Computed values

compound & symmetry & case & functional & remark & highest phonon wavenumber at q = 0 (without LO–TO splitting) [cm-1] & measured \\
\hline
tetragonal intermetallic RhNi2AgAl4 & P4/mmm, #123 & - & PET-OMat-S (machine-learned potential) & without LO-TO splitting & 328 & - \\
indium monoarsenide & - & -2.4% (001) biaxial strain, out-of-plane dimension fixed & PBEsol & without LO-TO splitting & 227 & unstrained InAs (zinc blende, F-43m): highest zone-centre phonon = 217.3 cm⁻¹ (300 K, Raman) \\
trigonal indium gallium antimonide (InGaSb2) & P3m1, #156 & - & PET-OMAD-S (machine-learned potential) & without LO-TO splitting & 197 & - \\
Nb2CAl MAX phase & - & - & r2SCAN & without LO-TO splitting & 633 & - \\